CoFe$_{3}$Cu in P2/m | r2SCAN | atomic volume: 12 Å3/atom
BaAuSn$_{3}$ in I4mm | HISS | atomic volume: 28 Å3/atom [experiment: volume 27.75 Å³/atom (293 K, diffraction)]
trigonal Se in P3$_{1}$21, +2% uniaxial strain parallel to [0001] | r2SCAN+rVV10 | atomic volume: 27 Å3/atom [experiment: unstrained Se (P3121): volume 26.10 Å³/atom (diffraction)]
CdSn2Se2Te in P3m1, -1.5% biaxial strain in the (0001) plane | PET-MAD-S 1.6 (machine-learned potential) | atomic volume: 27 Å3/atom